Simulation summary

With DFT-PBE, we obtain for MgLaLuO<sub>4</sub> (No. 107) (under 6 GPa) a computed E<sub>g</sub>^dir of 2.973 eV. With LAK, we obtain for Pb<sub>2</sub>TiSnO<sub>6</sub> (No. 99) (biaxially strained by -1% in the (001) plane) a computed E<sub>g</sub>^dir of 2.817 eV. With HSE06@PBE, we obtain for zinc-blende BP (F-43m) a computed E<sub>g</sub>^dir of 4.326 eV. When BP (F-43m) is measured, the smallest direct gap is 4.25 eV (film, photo- and electroreflectance). With HSE06@PBE, we obtain for ZrO<sub>2</sub> (No. 137) (biaxially strained by -1.2% in the (110) plane) a computed E<sub>g</sub>^dir of 6.085 eV. As measured, ZrO2 (tetragonal, P42/nmc) has a smallest direct gap of 5.87 eV (film, nanostructure, 5 nm layers in Al2O3 nanolaminate, Al2O3 absorption subtracted, optical transmission and reflection). Calculations on Nb2O5 (P21/m) (+2.4% uniaxial strain along [100], other dimensions held) with HSE06@PBE yield a computed E<sub>g</sub>^dir of 4.752 eV. In the lab, unstrained Nb2O5 (orthorhombic, Pbam) shows a band gap of 3.5 eV. Calculations on NaBiF2Br2 (P4mm, #99) ((001) biaxial strain, ε = +1%) with DFT-PBEsol yield a computed E<sub>g</sub>^dir of 1.542 eV. With LAK, we obtain for Zn<sub>4</sub>HfSiO<sub>8</sub> (No. 82) a computed E<sub>g</sub>^dir of 3.241 eV. With HSE06@PBE, we obtain for Mg<sub>3</sub>Zn<sub>2</sub>S<sub>5</sub> (No. 71) (uniaxially strained by -3% along [010], zero transverse strain) a computed E<sub>g</sub>^dir of 2.239 eV. With DFT-PBE, we obtain for PbCdS<sub>2</sub> (No. 166) a computed E<sub>g</sub>^dir of 1.161 eV. With DFT-PBE, we obtain for gahnite (ZnAl<sub>2</sub>O<sub>4</sub>) (uniaxially strained by -2.4% along [001], zero transverse strain) a computed E<sub>g</sub>^dir of 4.006 eV. With DFT-PBEsol, we obtain for HfSn<sub>3</sub>S<sub>8</sub> (No. 166) (uniaxially strained by -1.5% along [1-100], zero transverse strain) a computed E<sub>g</sub>^dir of 0.614 eV. With DFT-PBEsol, we obtain for a free-standing 2D crystal of As<sub>2</sub>S<sub>3</sub> a computed E<sub>g</sub>^dir of 2.191 eV. With DFT-HSE06, we obtain for ScGaO<sub>3</sub> (No. 155) a computed E<sub>g</sub>^dir of 5.470 eV. Calculations on Ga<sub>3</sub>AlP<sub>4</sub> (No. 8) with DFT-PBE yield a computed E<sub>g</sub>^dir of 1.543 eV. Calculations on LiSbTe2 (P-3m1) (-2% uniaxial strain along [0001]) with HSE06@PBE yield a computed E<sub>g</sub>^dir of 0.997 eV. With PBEsol0, we obtain for TlI (Fm-3m) a computed E<sub>g</sub>^dir of 2.977 eV. In the lab, TlI (Cmcm) shows a band gap of 2.79 eV. With DFT-PBEsol, we obtain for K<sub>2</sub>TaSbO<sub>6</sub> (No. 123) ([110] axis strained uniaxially by +3%) a computed E<sub>g</sub>^dir of 1.038 eV. With HSE06@PBE, we obtain for Y<sub>3</sub>Si<sub>6</sub>N<sub>11</sub> (No. 100) (biaxially strained by -0.75% in the (110) plane) a computed E<sub>g</sub>^dir of 4.546 eV. With PBEsol+D3, we obtain for CdZn<sub>2</sub>S<sub>2</sub>Te (No. 44) a computed E<sub>g</sub>^dir of 0.532 eV. Calculations on a free-standing 2D crystal of Hf<sub>2</sub>TiS<sub>5</sub>Se with DFT-HSE06 yield a computed E<sub>g</sub>^dir of 1.266 eV. With GLLB-SC, we obtain for RbBe<sub>2</sub>BO<sub>3</sub>F<sub>2</sub> (No. 155) a computed E<sub>g</sub>^dir of 10.96 eV. Experimentally, it has an optical gap of 8.18 eV (UV absorption edge). With DFT-r2SCAN, we obtain for tetragonal MgF<sub>2</sub> ((001) biaxial strain, ε<sub>∥</sub> = +1%, ε<sub>⊥</sub> = 0) a computed E<sub>g</sub>^dir of 7.917 eV. Experimentally, unstrained MgF2 (P42/mnm) has an optical gap of 11.8 eV (single crystal). Calculations on 2H-WSe2 (P63/mmc) with TASK yield a computed E<sub>g</sub>^dir of 1.605 eV. Experimentally, it has a smallest direct gap of 1.73 eV (2H). With HSE06@PBE, we obtain for a free-standing 2D crystal of In<sub>2</sub>SeS a computed E<sub>g</sub>^dir of 2.349 eV.